{"compound": "HfSTe", "space_group": "P2_1/m, no. 11", "system": "2D sheet, 1-layer-thick film", "method": "rev-vdW-DF2", "density of states within about 0.2 eV of the Fermi level [states/eV per atom]": 0.150}
{"compound": "CrAl12(001) surface", "space_group": "Im-3, no. 204", "system": "thickness t = 3.7 Å", "method": "LDA", "density of states within about 0.2 eV of the Fermi level [states/eV per atom]": 0.659, "spin polarisation near the Fermi level [%]": -27.36, "largest spin moment on one atom [μB]": 2.735}
{"compound": "Ti3TaIn2C2", "space_group": "P3m1", "system": "(11-20) surface, 6.2 Å film", "method": "HSE", "density of states within about 0.2 eV of the Fermi level [states/eV per atom]": 0.426}
{"compound": "La2Ni", "space_group": "C2/m, no. 12", "method": "TM", "density of states within about 0.2 eV of the Fermi level [states/eV per atom]": 1.198}
{"compound": "K3Sb2", "space_group": "C2/c", "system": "(110) surface, 12.9 Å film", "method": "GGA-PBEsol", "density of states within about 0.2 eV of the Fermi level [states/eV per atom]": 0.686}
{"compound": "La4RhIn(001) surface", "space_group": "C2/c, no. 15", "system": "thickness t = 8.4 Å", "method": "GGA-PBEsol", "density of states within about 0.2 eV of the Fermi level [states/eV per atom]": 1.276}
{"compound": "Ta4CoSi(100) surface", "space_group": "I422, no. 97", "system": "thickness t = 12.2 Å", "method": "HSE", "density of states within about 0.2 eV of the Fermi level [states/eV per atom]": 0.504}
{"compound": "BaMn2Bi2(101) surface", "space_group": "I4/mmm, no. 139", "system": "thickness t = 4.3 Å", "method": "GGA-PBEsol", "remark": "not the ground state", "density of states within about 0.2 eV of the Fermi level [states/eV per atom]": 0.801, "spin polarisation near the Fermi level [%]": -10.82, "largest spin moment on one atom [μB]": 3.683}
{"compound": "PdNi2(10-10) surface", "space_group": "P-3m1, no. 164", "system": "thickness t = 9.0 Å", "method": "LDA", "density of states within about 0.2 eV of the Fermi level [states/eV per atom]": 1.811, "spin polarisation near the Fermi level [%]": -70.96, "largest spin moment on one atom [μB]": 0.814}
{"compound": "Ti4TaRu", "space_group": "C2/m, no. 12", "method": "r2SCAN+SOC", "density of states within about 0.2 eV of the Fermi level [states/eV per atom]": 1.077}
{"compound": "Ta3WMn2", "system": "(101) surface slab, ~12 Å slab cut parallel to {310} of the cubic parent structure, with Co occupying the outermost Mn sites", "method": "HSE", "remark": "doubtful: a missing or small moment may come from starting with too little spin, or none", "density of states within about 0.2 eV of the Fermi level [states/eV per atom]": 0.529}
{"compound": "Pt4Pd4Zn", "space_group": "I4/mmm", "system": "(110) surface, 11.6 Å film", "method": "r²SCAN", "density of states within about 0.2 eV of the Fermi level [states/eV per atom]": 1.102}
{"compound": "Rh(001) surface", "space_group": "Fm-3m, no. 225", "system": "thickness t = 17.0 Å", "method": "optB88-vdW", "density of states within about 0.2 eV of the Fermi level [states/eV per atom]": 1.408}
{"compound": "Zr5C2N3(110) surface", "space_group": "I4/mmm, no. 139", "system": "thickness t = 9.2 Å", "method": "r²SCAN", "density of states within about 0.2 eV of the Fermi level [states/eV per atom]": 0.204}
{"compound": "RuFeIr4", "space_group": "Pmmm, no. 47", "method": "LDA+SOC", "density of states within about 0.2 eV of the Fermi level [states/eV per atom]": 1.032, "largest spin moment on one atom [μB]": 1.645, "largest orbital moment on one atom, in size [μB]": 0.103}
{"compound": "Hf2TaIr", "space_group": "P4/mmm, no. 123", "method": "LDA", "density of states within about 0.2 eV of the Fermi level [states/eV per atom]": 0.869, "mean Fermi velocity [10⁵ m/s]": 3.766}
{"compound": "SrAu3Si2", "space_group": "C2/m", "system": "(100) surface, 21.9 Å film", "method": "HISS", "density of states within about 0.2 eV of the Fermi level [states/eV per atom]": 0.246}
{"compound": "Ti2Se(100) surface", "space_group": "C2/m, no. 12", "system": "thickness t = 13.7 Å", "method": "GGA-PBEsol", "density of states within about 0.2 eV of the Fermi level [states/eV per atom]": 1.117}
{"compound": "Sc4Bi2O(100) surface", "space_group": "I4/mmm, no. 139", "system": "thickness t = 10.7 Å", "method": "r²SCAN", "density of states within about 0.2 eV of the Fermi level [states/eV per atom]": 0.874}
{"compound": "YCo2Ge2(100) surface", "space_group": "I4/mmm, no. 139", "system": "thickness t = 7.8 Å", "method": "vdW-DF3-opt1", "density of states within about 0.2 eV of the Fermi level [states/eV per atom]": 0.879}
{"compound": "TiAgAl2(100) surface", "space_group": "I-4m2, no. 119", "system": "thickness t = 5.8 Å", "method": "r2SCAN+SOC", "density of states within about 0.2 eV of the Fermi level [states/eV per atom]": 0.903}
{"compound": "Au5In2(001) surface", "space_group": "C2/c, no. 15", "system": "thickness t = 11.3 Å", "method": "HSE", "density of states within about 0.2 eV of the Fermi level [states/eV per atom]": 0.268}
{"compound": "WTi3Mo2C6(100) surface", "space_group": "C2/m, no. 12", "system": "thickness t = 9.2 Å", "method": "HSE", "density of states within about 0.2 eV of the Fermi level [states/eV per atom]": 0.300}
{"compound": "Pt2Cu", "space_group": "P6_3/mmc, no. 194", "method": "PBEsol+SOC", "density of states within about 0.2 eV of the Fermi level [states/eV per atom]": 0.901}
{"compound": "RbMnSe2", "space_group": "I-4m2, no. 119", "method": "vdW-DF-cx", "density of states within about 0.2 eV of the Fermi level [states/eV per atom]": 0.456, "mean Fermi velocity [10⁵ m/s]": 3.165, "spin polarisation near the Fermi level [%]": 100, "largest spin moment on one atom [μB]": 3.755}
{"compound": "BaSrIrGa", "space_group": "R3m, no. 160", "method": "MS1", "density of states within about 0.2 eV of the Fermi level [states/eV per atom]": 0.783, "mean Fermi velocity [10⁵ m/s]": 2.706}
{"compound": "Zr4FeAg", "system": "(110) surface slab, roughly 9 angstroms thick", "method": "GGA-PBEsol", "density of states within about 0.2 eV of the Fermi level [states/eV per atom]": 1.005}
{"compound": "ErTiGe", "space_group": "P4/nmm, no. 129", "experimental value": "ordered moment 8.6 μB (for Er, give or take 0.2, at 2 K, by neutron diffraction, on a powder)", "method": "r2SCAN+SOC", "density of states within about 0.2 eV of the Fermi level [states/eV per atom]": 1.281, "largest spin moment on one atom [μB]": 2.570, "largest orbital moment on one atom, in size [μB]": 2.221}
{"compound": "ScTiIr", "system": "(001) film, about 8 Å thick (on the ordered crystal's own axes)", "method": "GGA-PBEsol", "density of states within about 0.2 eV of the Fermi level [states/eV per atom]": 1.161}
{"compound": "La5AgIn4(110) surface", "space_group": "P4/mmm, no. 123", "system": "thickness t = 7.8 Å", "method": "HSE", "density of states within about 0.2 eV of the Fermi level [states/eV per atom]": 0.911}
{"compound": "Sr2Pd", "space_group": "I4/mcm", "method": "vdW-DF-cx", "density of states within about 0.2 eV of the Fermi level [states/eV per atom]": 0.503}
{"compound": "Mg3La2Zn3(11-20) surface", "space_group": "R3m, no. 160", "system": "thickness t = 5.0 Å", "method": "GGA-PBEsol", "remark": "doubtful", "density of states within about 0.2 eV of the Fermi level [states/eV per atom]": 0.687}